Relaxed structures from a DFT study of Ca on Bi's site in SrBi2Ta2O9 (Cmc21)

They can include metastable forms and reference structures, such as a clean host or a free molecule. Learned potentials proposed many of the starting structures, and made any amorphous part.

A periodic cell (Bi35CaO162Sr18Ta36, charge +1), relaxed in r2SCAN with forces of up to 0.11 eV/Å left:
252
Lattice="12.5713 8.3291 0 12.5713 -8.3291 0 0 0 -16.6749" pbc="T T T"
Ca 4.683 1.22 -16.391
Bi 7.747 4.564 -16.374
Bi 7.472 -1.211 -16.291
Bi 17.617 -1.239 -16.29
Bi 20.116 1.528 -16.31
O 6.32 2.798 -16.35
Bi 17.598 4.281 -16.312
O 2.23 0.146 -15.583
O 10.412 -2.699 -15.514
O 14.695 -2.695 -15.54
O 23.048 0.09 -15.519
O 10.438 2.843 -15.525
O 14.666 2.859 -15.53
O 10.864 -5.495 -15.394
O 14.232 -5.488 -15.392
O 10.868 0.046 -15.395
O 14.261 0.054 -15.4
O 10.837 5.603 -15.413
O 14.297 5.632 -15.383
O 6.286 -2.757 -15.093
O 18.906 -2.699 -15.136
O 18.873 0.073 -15.095
O 18.832 2.833 -15.12
O 6.19 -0.011 -15.035
O 12.579 -7.209 -14.093
O 12.564 -1.645 -14.096
O 16.525 -1.031 -14.112
O 3.943 1.833 -14.136
O 21.194 1.753 -14.121
O 12.557 3.938 -14.106
O 8.608 4.53 -14.123
O 16.523 4.49 -14.105
Ta 10.472 -6.93 -14.005
Ta 14.69 -6.916 -14.008
Sr 12.558 -4.158 -13.994
Ta 10.482 -1.382 -14.009
Ta 14.672 -1.38 -14.023
O 8.622 -0.984 -14.026
Sr 12.571 1.401 -13.993
Ta 10.467 4.166 -14.012
Ta 14.675 4.169 -14.01
Sr 12.557 6.935 -13.973
Bi 5.04 -1.572 -13.555
Bi 7.522 -4.348 -13.546
Bi 20.086 -1.568 -13.501
Bi 7.56 1.081 -13.517
Bi 17.592 1.208 -13.523
Bi 17.473 -4.326 -13.368
O 14.682 -2.866 -12.766
O 2.133 -0.098 -12.767
O 10.47 -2.864 -12.735
O 23.014 -0.082 -12.737
O 10.469 2.693 -12.748
O 14.652 2.686 -12.747
O 10.882 -5.606 -12.615
O 14.26 -5.615 -12.615
O 10.901 -0.059 -12.624
O 14.267 -0.063 -12.623
O 10.851 5.492 -12.625
O 14.276 5.486 -12.615
O 6.274 2.662 -12.437
O 6.31 -2.874 -12.325
O 18.783 -2.846 -12.296
O 6.268 -0.127 -12.284
O 18.857 -0.088 -12.312
O 18.831 2.679 -12.34
O 16.512 -4.495 -11.424
O 8.62 0.975 -11.43
O 8.608 -4.546 -11.318
O 12.595 -3.91 -11.304
O 3.948 -1.781 -11.27
O 21.182 -1.788 -11.309
O 16.513 1.015 -11.33
O 12.555 1.622 -11.295
O 12.56 7.172 -11.315
Sr 12.57 -6.971 -11.21
Ta 10.439 -4.186 -11.23
Ta 14.602 -4.163 -11.226
Sr 12.561 -1.385 -11.207
Ta 10.473 1.369 -11.243
Ta 14.667 1.37 -11.233
Sr 12.565 4.152 -11.21
Ta 10.464 6.922 -11.23
Ta 14.679 6.922 -11.237
Bi 17.586 4.338 -10.755
Bi 7.542 -1.268 -10.725
Bi 17.589 -1.222 -10.729
Bi 5.055 1.502 -10.724
Bi 20.093 1.545 -10.748
Bi 7.546 4.35 -10.72
O 10.452 -2.708 -9.961
O 14.698 -2.688 -9.971
O 2.093 0.085 -9.979
O 23.027 0.073 -9.961
O 10.425 2.844 -9.97
O 14.673 2.855 -9.969
O 10.886 -5.5 -9.848
O 14.297 -5.489 -9.84
O 10.841 0.049 -9.845
O 14.262 0.053 -9.839
O 10.872 5.598 -9.845
O 14.253 5.604 -9.839
O 6.302 2.853 -9.569
O 18.827 2.856 -9.554
O 6.293 -2.708 -9.541
O 18.83 -2.689 -9.533
O 6.278 0.069 -9.543
O 18.867 0.085 -9.539
O 3.957 1.731 -8.577
O 21.194 1.774 -8.564
O 8.612 4.548 -8.586
O 12.574 -7.18 -8.527
Ta 10.467 -6.932 -8.456
O 12.562 -1.635 -8.534
O 8.611 -1.022 -8.529
O 16.512 -1.001 -8.53
Ta 2.103 1.387 -8.452
O 12.552 3.91 -8.532
Ta 10.467 4.171 -8.457
Ta 14.662 4.178 -8.458
O 16.511 4.541 -8.55
Sr 12.561 -4.162 -8.414
Ta 10.464 -1.38 -8.45
Ta 14.664 -1.372 -8.448
Sr 12.558 1.394 -8.434
Sr 12.563 6.947 -8.433
Bi 7.536 -4.356 -7.981
Bi 5.009 -1.58 -7.958
Bi 20.1 -1.578 -7.95
Bi 17.592 1.211 -7.968
Bi 17.604 -4.361 -7.939
Bi 7.541 1.197 -7.93
O 10.452 -2.861 -7.18
O 14.671 -2.863 -7.193
O 2.118 -0.092 -7.191
O 23.024 -0.081 -7.183
O 10.435 2.693 -7.186
O 14.669 2.692 -7.188
O 10.866 -5.609 -7.065
O 14.28 -5.613 -7.067
O 10.866 -0.057 -7.065
O 14.253 -0.058 -7.059
O 10.858 5.494 -7.068
O 14.254 5.491 -7.063
O 6.3 -2.877 -6.767
O 18.83 -2.883 -6.759
O 6.262 -0.119 -6.762
O 18.858 -0.098 -6.763
O 18.836 2.679 -6.772
O 6.289 2.66 -6.737
O 8.611 -4.568 -5.778
O 16.52 -4.537 -5.77
O 3.941 -1.799 -5.783
O 21.187 -1.793 -5.754
O 8.613 0.991 -5.777
O 16.507 1.007 -5.77
Sr 12.565 -6.953 -5.659
Ta 10.454 -4.181 -5.676
Ta 14.667 -4.176 -5.677
O 12.562 -3.929 -5.74
Sr 12.558 -1.402 -5.654
Ta 10.463 1.375 -5.672
Ta 14.659 1.375 -5.678
O 12.555 1.631 -5.749
Sr 12.563 4.154 -5.655
Ta 10.462 6.922 -5.672
Ta 14.668 6.923 -5.673
O 12.57 7.183 -5.744
Bi 7.519 -1.247 -5.23
Bi 17.58 -1.218 -5.21
Bi 20.107 1.555 -5.186
Bi 17.6 4.308 -5.199
Bi 5.027 1.58 -5.102
Bi 7.524 4.329 -5.127
O 10.419 -2.699 -4.402
O 14.677 -2.692 -4.415
O 2.133 0.08 -4.409
O 23.005 0.072 -4.408
O 10.446 2.856 -4.4
O 14.664 2.853 -4.404
O 10.858 -5.502 -4.285
O 14.276 -5.498 -4.288
O 10.859 0.053 -4.286
O 14.253 0.053 -4.284
O 10.886 5.603 -4.285
O 14.268 5.604 -4.278
O 6.305 -2.714 -4.002
O 18.825 -2.653 -3.999
O 6.273 0.052 -3.992
O 18.852 0.081 -3.986
O 18.833 2.848 -3.99
O 6.276 2.874 -3.889
O 12.561 -7.197 -3.01
O 12.546 -1.641 -2.982
O 16.509 -1.015 -2.987
O 21.18 1.74 -2.99
O 16.521 4.517 -3.003
O 8.626 4.586 -3.005
Ta 10.468 -6.927 -2.902
Ta 14.642 -6.925 -2.895
Sr 12.552 -4.157 -2.882
Ta 10.484 -1.38 -2.89
Ta 14.664 -1.376 -2.899
O 8.619 -0.957 -2.946
Sr 12.564 1.403 -2.878
O 3.928 1.793 -2.909
O 12.567 3.931 -2.947
Ta 10.466 4.181 -2.892
Ta 14.668 4.171 -2.898
Sr 12.573 6.946 -2.879
Bi 20.074 -1.495 -2.489
Bi 7.534 -4.361 -2.401
Bi 5.023 -1.607 -2.438
Bi 7.598 1.061 -2.386
Bi 17.571 1.215 -2.403
Bi 17.526 -4.298 -2.328
O 10.428 -2.857 -1.624
O 14.649 -2.858 -1.639
O 2.105 -0.075 -1.628
O 23.075 -0.072 -1.627
O 10.433 2.696 -1.624
O 14.679 2.692 -1.626
O 10.863 -5.607 -1.509
O 14.179 -5.618 -1.513
O 10.902 -0.056 -1.513
O 14.252 -0.054 -1.509
O 10.863 5.505 -1.494
O 14.297 5.503 -1.495
O 6.28 -2.9 -1.214
O 18.874 -2.848 -1.225
O 6.224 -0.13 -1.214
O 18.848 -0.091 -1.22
O 18.824 2.67 -1.204
O 6.279 2.661 -1.142
O 16.429 -4.65 -0.328
O 8.644 0.909 -0.253
O 8.607 -4.579 -0.218
O 12.538 -3.909 -0.185
O 3.976 -1.693 -0.208
O 21.193 -1.652 -0.212
O 16.511 0.999 -0.215
O 12.558 1.631 -0.188
O 12.587 7.188 -0.154
Sr 12.552 -6.948 -0.079
Ta 10.45 -4.18 -0.113
Ta 14.629 -4.189 -0.122
Sr 12.569 -1.399 -0.093
Ta 10.475 1.366 -0.118
Ta 14.664 1.371 -0.119
Sr 12.57 4.155 -0.091
Ta 14.685 6.926 -0.114
Ta 10.499 6.955 -0.118

A periodic cell (Bi15CaO72Sr8Ta16, charge +1), relaxed in r2SCAN with forces of up to 0.13 eV/Å left:
112
Lattice="0 0 -11.1166 0 11.1055 -5.5583 12.5713 -2.7764 0" pbc="T T T"
O 10.466 8.396 -15.537
O 1.73 8.392 -15.394
O 6.35 8.387 -15.088
O 8.628 4.498 -14.144
O 0.014 6.72 -14.067
O 3.971 7.288 -14.131
Ta 10.487 4.173 -13.998
Ta 2.117 6.947 -14.007
Sr 0.011 9.701 -13.973
Bi 4.96 3.934 -13.544
Bi 7.551 6.655 -13.516
Bi 5.051 9.537 -13.55
O 2.13 5.453 -12.754
O 10.475 2.69 -12.724
O 10.425 8.224 -12.744
O 1.669 2.704 -12.617
O 10.857 5.491 -12.613
O 1.722 8.255 -12.611
O 6.288 2.584 -12.331
O 6.27 5.345 -12.32
O 6.295 8.171 -12.348
O 3.926 3.704 -11.401
O 0.034 4.403 -11.27
O 8.62 6.507 -11.286
O 12.556 7.17 -11.306
O 3.951 9.317 -11.292
O 8.634 0.975 -11.205
Sr 0.006 1.384 -11.195
Ta 10.44 1.362 -11.213
Ta 2.094 4.147 -11.226
Sr -0.001 6.921 -11.22
Ta 10.469 6.916 -11.212
Ta 2.107 9.691 -11.227
Bi 5.046 7.048 -10.84
Bi 7.624 -1.175 -10.588
Ca 4.87 1.618 -10.639
Bi 7.587 4.315 -10.624
O 2.175 0.108 -9.98
O 2.19 5.634 -9.96
O 10.434 8.406 -9.96
O 10.47 2.854 -9.937
O 10.898 0.038 -9.829
O 1.727 2.815 -9.822
O 10.901 5.588 -9.83
O 1.677 8.37 -9.837
O 6.265 8.397 -9.617
O 6.225 0.048 -9.538
O 6.275 5.665 -9.546
O 6.372 2.909 -9.383
O 8.624 -1.087 -8.665
O 12.543 -1.65 -8.506
O 8.644 4.596 -8.543
O 0.029 6.662 -8.502
O 3.94 7.436 -8.527
Ta 10.518 -1.408 -8.449
Ta 2.139 1.401 -8.424
Sr 12.563 1.365 -8.425
O 3.957 1.769 -8.438
Ta 10.483 4.17 -8.437
Ta 2.054 6.937 -8.443
Sr 0.008 9.727 -8.425
Bi 7.413 1.307 -8.074
Bi 4.906 9.34 -8.094
Bi 5.033 4.008 -7.958
Bi 7.547 6.811 -7.968
O 2.101 -0.115 -7.198
O 10.408 2.69 -7.168
O 2.167 5.454 -7.196
O 10.426 8.235 -7.198
O 1.669 2.704 -7.05
O 10.914 5.483 -7.055
O 1.699 8.265 -7.054
O 10.783 -0.072 -7.046
O 6.279 -0.117 -6.799
O 6.279 5.488 -6.779
O 6.283 8.296 -6.832
O 6.271 2.683 -6.727
O 12.567 1.638 -5.788
O 8.631 6.534 -5.783
O 3.962 9.344 -5.816
Ta 10.463 1.371 -5.657
O 3.929 3.72 -5.716
Ta 2.081 4.138 -5.664
Ta 10.483 6.92 -5.677
Ta 2.113 9.716 -5.672
O 0.015 9.97 -5.741
Sr 12.558 -1.415 -5.649
Sr 0.013 6.93 -5.618
O 8.613 1.025 -5.498
Bi 7.534 -1.254 -5.273
Bi 4.981 1.555 -5.211
Bi 7.555 4.363 -5.226
Bi 5.058 7.129 -5.172
O 2.095 0.075 -4.411
O 10.512 2.837 -4.376
O 2.095 5.625 -4.409
O 10.925 0.045 -4.273
O 1.627 2.826 -4.287
O 10.874 5.598 -4.282
O 6.321 0.062 -4.041
O 6.332 2.804 -3.99
O 6.264 5.606 -4.004
O 3.893 1.855 -3.068
O 8.626 -0.925 -3.03
O 12.548 -1.654 -2.95
Ta 10.483 -1.372 -2.89
Bi 7.746 1.26 -2.921
Ta 2.067 1.407 -2.9
Sr 12.564 1.414 -2.849
O 2.132 -0.089 -1.646
O 10.866 -0.058 -1.49
O 6.093 1.124 -1.464

A periodic cell (Bi15CaO72Sr8Ta16, charge +1), relaxed in HSE06 with forces of up to 0.10 eV/Å left:
112
Lattice="0 0 -11.1166 0 11.1055 -5.5583 12.5713 -2.7764 0" pbc="T T T"
O 10.453 8.399 -15.503
O 1.719 8.402 -15.399
O 6.259 8.39 -15.071
O 8.652 4.567 -14.162
O 12.554 3.941 -14.095
O 3.926 7.273 -14.083
Ta 10.495 4.185 -14.005
Ta 2.09 6.967 -13.989
Sr 12.566 6.954 -13.98
Bi 7.516 6.829 -13.541
Bi 5.044 9.545 -13.488
Bi 4.975 4.028 -13.374
O 2.059 5.483 -12.752
O 10.443 2.709 -12.74
O 10.517 8.283 -12.735
O 1.625 2.722 -12.645
O 10.856 5.511 -12.628
O 1.685 8.292 -12.623
O 6.349 5.438 -12.345
O 6.284 8.212 -12.321
O 6.241 2.631 -12.222
O 8.68 0.905 -11.366
O 3.848 3.728 -11.445
O 8.644 6.671 -11.359
O 12.548 1.658 -11.313
O 12.557 7.189 -11.285
O 3.931 9.34 -11.3
Sr 12.57 -1.401 -11.198
Ta 10.5 1.389 -11.222
Ta 2.051 4.155 -11.232
Sr 12.562 4.183 -11.204
Ta 10.514 6.973 -11.226
Ta 2.116 9.723 -11.23
Ca 4.726 1.23 -10.776
O 6.316 2.836 -10.802
Bi 7.754 4.586 -10.776
Bi 5.058 7.096 -10.67
Bi 7.488 -1.194 -10.643
O 2.196 0.133 -10.016
O 2.096 5.631 -9.971
O 10.9 0.05 -9.855
O 1.662 2.842 -9.854
O 10.459 2.838 -9.946
O 10.828 5.604 -9.864
O 1.691 8.393 -9.854
O 10.446 8.417 -9.944
O 6.371 5.657 -9.578
O 6.229 0.019 -9.452
O 6.29 8.417 -9.538
O 0.015 1.129 -8.559
O 3.924 1.804 -8.595
O 3.932 7.293 -8.57
Ta 10.523 -1.36 -8.452
O 8.669 -0.979 -8.493
O 12.566 3.955 -8.549
O 8.638 4.527 -8.527
Ta 2.082 6.966 -8.468
Ta 2.113 1.426 -8.448
Sr 0.003 4.204 -8.441
Ta 10.482 4.185 -8.434
Sr 0.001 9.723 -8.432
Bi 7.544 1.076 -7.893
Bi 7.515 6.709 -7.863
Bi 5.011 9.483 -7.893
Bi 4.928 3.964 -7.736
O 2.101 -0.074 -7.199
O 10.508 2.717 -7.171
O 2.071 5.493 -7.202
O 10.489 8.271 -7.17
O 10.929 -0.03 -7.079
O 1.69 2.739 -7.076
O 10.887 5.523 -7.074
O 1.717 8.291 -7.072
O 6.239 2.603 -6.826
O 6.312 -0.178 -6.711
O 6.233 5.433 -6.722
O 6.241 8.174 -6.745
O 3.918 3.87 -5.861
O 8.652 0.996 -5.842
O 8.648 6.54 -5.751
O 3.94 9.439 -5.791
Sr 0.014 1.382 -5.66
Ta 10.476 1.377 -5.676
Ta 2.023 4.19 -5.668
O 0.02 4.426 -5.743
Ta 10.473 6.936 -5.658
Sr -0.001 6.96 -5.652
Ta 2.077 9.716 -5.666
O 0.017 9.973 -5.723
Bi 7.526 -1.294 -5.147
Bi 5.024 7.075 -5.125
Bi 5.076 1.522 -5.022
Bi 7.543 4.315 -5.045
O 2.103 0.092 -4.413
O 10.467 2.836 -4.4
O 2.091 5.644 -4.408
O 10.884 0.054 -4.307
O 1.725 2.843 -4.302
O 10.893 5.604 -4.301
O 6.326 0.07 -3.981
O 6.291 5.684 -3.989
O 6.263 2.892 -3.914
O 12.56 -1.634 -3.009
Ta 10.523 -1.367 -2.875
O 8.66 -0.944 -2.931
Ta 2.076 1.41 -2.889
Sr 12.563 1.423 -2.875
O 3.926 1.756 -2.936
Bi 7.641 1.015 -2.313
O 2.08 -0.059 -1.635
O 10.925 -0.038 -1.524
O 6.262 -0.158 -1.188

A periodic cell (Bi15CaO72Sr8Ta16, net moment 1 μB), relaxed in HSE06 with forces of up to 0.12 eV/Å left:
112
Lattice="0 0 -11.1166 0 11.1055 -5.5583 12.5713 -2.7764 0" pbc="T T T"
O 10.405 8.403 -15.52
O 1.677 8.369 -15.431
O 6.257 8.437 -15.112
O 12.553 3.904 -14.115
O 8.641 4.552 -14.13
O 3.912 7.298 -14.134
Ta 10.483 4.177 -14.024
Ta 2.074 6.941 -14.027
Sr -0.001 9.735 -14.008
Bi 4.999 9.488 -13.484
Bi 5.034 3.961 -13.427
Bi 7.535 6.727 -13.444
O 10.456 2.709 -12.755
O 10.44 8.279 -12.753
O 1.654 2.737 -12.656
O 2.087 5.484 -12.739
O 10.881 5.511 -12.66
O 1.671 8.281 -12.662
O 6.29 2.682 -12.319
O 6.291 5.426 -12.312
O 6.257 8.187 -12.331
O 8.652 6.566 -11.351
O 3.9 9.318 -11.359
O 8.638 1.003 -11.333
O 12.554 1.642 -11.319
O 3.899 3.7 -11.349
O 12.563 7.201 -11.342
Ta 2.077 9.713 -11.255
Sr 12.557 -1.391 -11.237
Ta 10.487 1.389 -11.239
Ta 2.085 4.144 -11.244
Sr 0.002 6.932 -11.241
Ta 10.485 6.942 -11.25
Bi 7.509 -1.194 -10.673
Ca 5.036 1.585 -10.698
Bi 7.568 4.303 -10.653
Bi 5.038 7.096 -10.7
O 2.111 0.072 -9.974
O 10.446 2.85 -9.969
O 2.115 5.601 -9.96
O 10.473 8.388 -9.963
O 10.892 0.046 -9.886
O 1.653 2.814 -9.876
O 10.908 5.604 -9.889
O 1.678 8.372 -9.882
O 6.293 5.65 -9.569
O 6.249 8.448 -9.57
O 6.28 0.056 -9.452
O 6.489 2.874 -9.367
O 12.537 -1.643 -8.557
O 3.912 1.776 -8.59
O 8.689 4.622 -8.558
O 0.007 6.704 -8.588
O 3.915 7.325 -8.562
Ta 10.51 -1.359 -8.462
O 8.66 -0.852 -8.535
Ta 2.11 1.415 -8.475
Sr 0.009 4.191 -8.463
Ta 10.518 4.206 -8.471
Ta 2.078 6.964 -8.472
Sr -0.001 9.756 -8.463
Bi 5.106 3.924 -7.962
Bi 7.408 1.113 -7.914
Bi 7.561 6.716 -7.898
Bi 5.021 9.508 -7.866
O 2.09 -0.059 -7.197
O 10.536 2.742 -7.202
O 2.047 5.503 -7.18
O 10.495 8.267 -7.185
O 10.922 -0.035 -7.099
O 1.666 2.74 -7.099
O 10.928 5.526 -7.095
O 1.664 8.297 -7.098
O 6.327 5.374 -6.788
O 6.266 8.18 -6.761
O 6.227 -0.17 -6.731
O 6.257 2.564 -6.747
O 8.633 1.07 -6.013
O 3.921 3.802 -5.803
O 8.66 6.537 -5.83
O 3.906 9.348 -5.798
Sr 12.567 -1.39 -5.67
Ta 10.507 1.399 -5.719
O 12.538 1.624 -5.73
Ta 2.107 4.152 -5.7
Sr 0.003 6.923 -5.674
Ta 10.49 6.937 -5.68
O 12.559 7.204 -5.725
Ta 2.067 9.71 -5.681
Bi 7.491 -1.246 -5.094
Bi 5.017 1.542 -5.079
Bi 7.544 4.319 -5.109
Bi 5.051 7.087 -5.132
O 2.09 0.059 -4.404
O 10.422 2.839 -4.421
O 2.083 5.609 -4.407
O 10.783 0.048 -4.336
O 1.697 2.817 -4.324
O 10.88 5.595 -4.318
O 6.296 0.128 -3.978
O 6.256 2.897 -3.993
O 6.319 5.676 -4.01
O 12.556 -1.6 -3.018
O 8.612 -1.077 -2.988
O 3.912 1.752 -2.969
Ta 10.453 -1.373 -2.904
Ta 2.063 1.406 -2.907
Sr 12.553 1.388 -2.906
Bi 7.498 1.221 -2.262
O 2.058 -0.057 -1.627
O 10.865 -0.038 -1.545
O 6.244 -0.116 -1.143

A periodic cell (Bi15CaO72Sr8Ta16, charge -1), relaxed in HSE06:
112
Lattice="0 0 -11.1166 0 11.1055 -5.5583 12.5713 -2.7764 0" pbc="T T T"
O 10.49 8.38 -15.523
O 1.679 8.371 -15.422
O 6.254 8.444 -15.124
O 3.916 7.294 -14.152
O 12.569 3.913 -14.088
O 8.654 4.546 -14.137
Ta 10.488 4.175 -14.018
Ta 2.086 6.946 -14.017
Sr 0.003 9.732 -13.996
Bi 7.531 6.75 -13.455
Bi 5.064 9.575 -13.51
Bi 5.024 3.967 -13.447
O 10.462 2.705 -12.743
O 2.096 5.475 -12.741
O 10.496 8.256 -12.745
O 1.652 2.723 -12.641
O 10.89 5.501 -12.643
O 1.693 8.274 -12.643
O 6.271 8.218 -12.357
O 6.285 2.693 -12.342
O 6.285 5.441 -12.323
O 3.896 3.702 -11.362
O 8.659 6.594 -11.364
O 8.637 1.018 -11.321
O 12.558 1.636 -11.317
O 3.922 9.342 -11.333
O 0.009 9.962 -11.326
Sr 12.562 -1.402 -11.217
Ta 10.484 1.38 -11.235
Ta 2.085 4.14 -11.24
Sr 0.006 6.928 -11.226
Ta 10.491 6.93 -11.238
Ta 2.093 9.71 -11.243
Bi 7.507 -1.176 -10.663
Ca 5.03 1.585 -10.701
Bi 7.518 4.312 -10.664
Bi 5.044 7.164 -10.71
O 2.125 0.071 -9.981
O 10.464 2.838 -9.956
O 2.108 5.602 -9.965
O 10.491 8.385 -9.959
O 10.883 0.04 -9.867
O 1.662 2.818 -9.865
O 10.903 5.591 -9.872
O 1.683 8.366 -9.87
O 6.3 5.708 -9.57
O 6.264 8.486 -9.568
O 6.274 0.061 -9.473
O 6.384 2.956 -9.43
O 8.66 -1.047 -8.577
O 3.913 1.786 -8.582
O 8.679 4.594 -8.555
O 0.005 6.682 -8.552
O 3.918 7.321 -8.576
Ta 10.495 -1.382 -8.459
O 0.002 1.135 -8.546
Ta 2.108 1.407 -8.464
Ta 10.5 4.181 -8.457
Ta 2.088 6.95 -8.463
Sr 0.007 9.732 -8.451
Sr -0.001 4.169 -8.436
Bi 7.472 1.225 -7.975
Bi 5.065 3.951 -7.981
Bi 7.54 6.749 -7.924
Bi 5.037 9.541 -7.904
O 2.106 -0.076 -7.197
O 10.477 2.711 -7.183
O 2.092 5.481 -7.186
O 10.484 8.253 -7.186
O 10.882 -0.051 -7.084
O 1.682 2.723 -7.083
O 10.923 5.502 -7.083
O 1.682 8.274 -7.087
O 6.277 -0.111 -6.761
O 6.236 2.621 -6.764
O 6.325 5.4 -6.802
O 6.254 8.188 -6.788
O 8.65 1.009 -5.76
O 12.566 1.622 -5.761
O 3.911 3.772 -5.756
O 8.665 6.544 -5.804
O 3.918 9.333 -5.791
O 0.012 9.967 -5.76
Sr 12.57 -1.4 -5.668
Ta 10.475 1.374 -5.681
Ta 2.09 4.148 -5.682
Sr 0.006 6.912 -5.661
Ta 10.495 6.924 -5.683
Ta 2.08 9.704 -5.68
Bi 7.539 -1.154 -5.127
Bi 5.02 1.587 -5.14
Bi 7.528 4.342 -5.143
Bi 5.03 7.114 -5.138
O 2.093 0.064 -4.404
O 10.485 2.835 -4.398
O 2.076 5.612 -4.404
O 10.888 0.033 -4.306
O 1.675 2.812 -4.305
O 10.9 5.588 -4.311
O 6.292 0.149 -3.983
O 6.256 2.909 -4.007
O 6.312 5.684 -4.019
O 8.648 -1.037 -3.015
O -0.001 1.135 -2.975
O 3.91 1.778 -2.974
Ta 10.48 -1.377 -2.9
Ta 2.074 1.402 -2.9
Sr 12.562 1.398 -2.891
Bi 7.489 1.24 -2.308
O 2.107 -0.074 -1.631
O 10.874 -0.05 -1.522
O 6.241 -0.095 -1.185

A periodic cell (Bi15CaO72Sr8Ta16, net moment 1 μB), relaxed in HSE06 with forces of up to 0.14 eV/Å left:
112
Lattice="0 0 -11.1166 0 11.1055 -5.5583 12.5713 -2.7764 0" pbc="T T T"
O 10.479 8.386 -15.516
O 1.692 8.387 -15.42
O 6.24 8.436 -15.121
O 8.649 4.517 -14.155
O 3.921 7.291 -14.153
O 12.57 3.915 -14.108
Ta 10.495 4.171 -14.028
Sr 12.559 6.948 -14.005
Ta 2.087 6.952 -14.021
Bi 7.515 6.766 -13.461
Bi 5.057 9.566 -13.506
Bi 5.012 3.951 -13.416
O 2.093 5.481 -12.755
O 1.665 2.734 -12.657
O 10.463 2.713 -12.743
O 10.879 5.505 -12.657
O 1.701 8.283 -12.653
O 10.507 8.272 -12.744
O 6.263 8.204 -12.356
O 6.283 2.689 -12.306
O 6.286 5.439 -12.329
O 3.892 3.703 -11.367
O 8.655 6.589 -11.358
O 8.638 1.021 -11.319
O 12.557 1.641 -11.323
O 3.92 9.337 -11.317
O 0.016 9.968 -11.346
Sr 12.558 -1.392 -11.237
Ta 10.486 1.388 -11.239
Ta 2.081 4.152 -11.243
Sr 0.005 6.938 -11.233
Ta 10.491 6.934 -11.246
Ta 2.09 9.721 -11.25
Bi 7.467 -1.191 -10.683
Ca 4.977 1.567 -10.709
Bi 7.496 4.352 -10.673
Bi 5.003 7.166 -10.707
O 2.227 0.111 -9.991
O 10.469 2.837 -9.953
O 2.11 5.62 -9.977
O 10.501 8.383 -9.959
O 10.883 0.037 -9.873
O 1.651 2.829 -9.878
O 10.902 5.598 -9.884
O 1.675 8.382 -9.881
O 6.261 5.698 -9.572
O 6.263 8.456 -9.562
O 6.254 0.053 -9.459
O 6.34 2.966 -9.408
O 0.035 1.123 -8.565
O 12.57 3.933 -8.566
O 8.678 4.605 -8.57
O 3.908 7.348 -8.579
Ta 10.487 -1.375 -8.468
O 8.658 -1.031 -8.536
Ta 2.07 1.423 -8.466
Sr 12.558 1.422 -8.465
O 3.901 1.94 -8.53
Ta 10.497 4.194 -8.464
Ta 2.072 6.974 -8.474
Sr 0.004 9.749 -8.454
Bi 7.516 1.142 -7.951
Bi 5.101 3.837 -7.871
Bi 7.506 6.736 -7.943
Bi 5.008 9.512 -7.893
O 2.142 -0.055 -7.208
O 10.488 2.724 -7.18
O 2.05 5.507 -7.206
O 10.518 8.271 -7.181
O 10.914 -0.038 -7.101
O 1.641 2.738 -7.094
O 10.923 5.522 -7.09
O 1.679 8.297 -7.094
O 6.286 5.363 -6.82
O 6.251 8.181 -6.777
O 6.288 -0.144 -6.736
O 6.283 2.556 -6.718
O 3.921 3.832 -5.97
O 8.664 0.982 -5.782
O 0.022 4.413 -5.751
O 8.657 6.559 -5.816
O 3.916 9.311 -5.803
Sr 12.57 -1.402 -5.662
Ta 10.475 1.374 -5.693
Ta 2.045 4.173 -5.713
Sr 0.005 6.938 -5.672
Ta 10.479 6.932 -5.689
Ta 2.08 9.718 -5.676
O 0.029 9.984 -5.724
Bi 7.553 -1.214 -5.107
Bi 5.059 1.492 -5.09
Bi 7.543 4.318 -5.074
Bi 4.998 7.101 -5.122
O 2.1 0.074 -4.412
O 10.483 2.827 -4.406
O 2.112 5.62 -4.425
O 10.895 0.037 -4.319
O 1.759 2.832 -4.329
O 10.885 5.59 -4.322
O 6.311 0.116 -3.977
O 6.255 2.89 -3.985
O 6.302 5.68 -4.017
O 8.654 -1.054 -3.016
O 0.017 1.166 -2.997
Ta 10.489 -1.369 -2.906
Ta 2.09 1.404 -2.901
O 3.936 1.748 -2.949
Sr 0.002 4.171 -2.896
Bi 7.497 1.238 -2.255
O 2.103 -0.065 -1.634
O 10.872 -0.037 -1.534
O 6.228 -0.107 -1.163
